Simulation summary

## Sc2Se (#129)
DFT-r2SCAN results
remark: without LO-TO splitting
highest Γ-point phonon frequency: 247 cm⁻¹

## LaRu2Sb2 (I4/mmm)
WC results
remark: without LO-TO splitting
highest Γ-point phonon frequency: 252 cm⁻¹

## hexagonal delafossite ScCuO2, -1% uniaxial strain along [1-100]
r2SCAN+D3(BJ)-ATM results
remark: without LO-TO splitting
highest Γ-point phonon frequency: 753 cm⁻¹

## ZnCd4SSeTe3 (#8)
DFT-r2SCAN results
remark: without LO-TO splitting
highest Γ-point phonon frequency: 260 cm⁻¹

## YLu2F3Br6 (#12)
r2SCAN+D3(BJ) results
remark: without LO-TO splitting
highest Γ-point phonon frequency: 522 cm⁻¹

## BeCdGe2Bi4 (#82), on the lattice of BeCdSn2Bi4
DFT-PBEsol results
remark: without LO-TO splitting
highest Γ-point phonon frequency: 351 cm⁻¹

## SbAlPAs (#9)
DFT (LDA) results
remark: without LO-TO splitting
highest Γ-point phonon frequency: 393 cm⁻¹

## TaWV2S8 (#25), +2.4% biaxial strain in the (010) plane
r2SCAN+D3(BJ) results
remark: without LO-TO splitting
highest Γ-point phonon frequency: 407 cm⁻¹

## Cd4Zn2SeS3Te2 (#5), -1.5% biaxial strain in the (001) plane
Stillinger-Weber (force field) results
remark: without LO-TO splitting
highest Γ-point phonon frequency: 416 cm⁻¹

## HfZrSnSe6 (#149)
r2SCAN+D3(BJ) results
remark: without LO-TO splitting
highest Γ-point phonon frequency: 241 cm⁻¹

## BaSi2 (P4332), +1.5% uniaxial strain along [001]
DFT-r2SCAN results
remark: without LO-TO splitting
highest Γ-point phonon frequency: 348 cm⁻¹
lab value: BaSi2 (orthorhombic, Pnma): highest zone-centre phonon = 486 cm⁻¹ (film, Raman microscopy)

## bismuthinite (Bi2S3) (#62)
PET-OMat-S+D3(BJ) (machine-learned potential) results
remark: without LO-TO splitting
highest Γ-point phonon frequency: 296 cm⁻¹

## SrLa2Ga3 (#123)
DFT-r2SCAN results
remark: without LO-TO splitting
highest Γ-point phonon frequency: 134 cm⁻¹

## Ti2Mg (Cmcm), on the lattice of Ti2In
DFT-r2SCAN results
remark: without LO-TO splitting
highest Γ-point phonon frequency: 317 cm⁻¹

## Rh3Pt3Au2Zn4 (#139), -1.6% uniaxial strain along [001]
SevenNet-0 (machine-learned potential) results
remark: without LO-TO splitting
highest Γ-point phonon frequency: 203 cm⁻¹

## C54 TiSi2 (Fddd), -3.6% biaxial strain in the (001) plane
DFT-HSE06 results
remark: without LO-TO splitting
highest Γ-point phonon frequency: 455 cm⁻¹

## O3-LiMoO2, at 6 GPa
DFT (LDA) results
remark: without LO-TO splitting
highest Γ-point phonon frequency: 689 cm⁻¹

## Ba2MgCdZn2Se6 (#12)
DFT-r2SCAN results
remark: without LO-TO splitting
highest Γ-point phonon frequency: 244 cm⁻¹

## Cd3Zn2Se4Te (#8), at 6 GPa
DFT-HSE06 results
remark: without LO-TO splitting
highest Γ-point phonon frequency: 249 cm⁻¹

## CdPbF6 (R-3)
PBEsol+D3 results
remark: without LO-TO splitting
highest Γ-point phonon frequency: 498 cm⁻¹

## Ge3Sc2SeTe5 (#160)
rVV10 results
remark: without LO-TO splitting
highest Γ-point phonon frequency: 239 cm⁻¹

## Pb3Bi2Se6 (#166)
r2SCAN+rVV10 results
remark: without LO-TO splitting
highest Γ-point phonon frequency: 171 cm⁻¹

## Mg2Pd3Sb (#164), +2.4% biaxial strain in the (0001) plane
DFT-HSE06 results
remark: without LO-TO splitting
highest Γ-point phonon frequency: 260 cm⁻¹

## Ca3Bi2 (#148)
DFT-PBEsol results
remark: without LO-TO splitting
highest Γ-point phonon frequency: 206 cm⁻¹

## Ra2ZrSnO6 (#225)
PET-MAD-S 1.6 (machine-learned potential) results
remark: without LO-TO splitting
highest Γ-point phonon frequency: 679 cm⁻¹

## SrPt4O8 (#166)
DFT-PBEsol results
remark: without LO-TO splitting
highest Γ-point phonon frequency: 536 cm⁻¹

## Ni2AlGa (P4/mmm)
DFT-r2SCAN results
remark: without LO-TO splitting
highest Γ-point phonon frequency: 328 cm⁻¹

## Hf2Ti2O (#123)
DFT-PBEsol results
remark: without LO-TO splitting
highest Γ-point phonon frequency: 498 cm⁻¹

## GePb2Te3 (P-3m1), at 2 GPa
PET-OMAD-S (machine-learned potential) results
remark: without LO-TO splitting
highest Γ-point phonon frequency: 148 cm⁻¹

## gamma-GaSe, +4.5% shear strain between [11-20] and [1-100]
DFT (LDA) results
remark: without LO-TO splitting
highest Γ-point phonon frequency: 316 cm⁻¹
lab value: unstrained GaSe (γ, R3m): highest zone-centre phonon = 307.4 cm⁻¹ (single crystal, 298 K, A1 mode, Raman scattering)

## Ti6Al2O (#164), on the lattice of Ti6In2O
DFT-HSE06 results
remark: without LO-TO splitting
highest Γ-point phonon frequency: 408 cm⁻¹

## GaAl2B2As5 (#44)
DFT-PBEsol results
remark: without LO-TO splitting
highest Γ-point phonon frequency: 604 cm⁻¹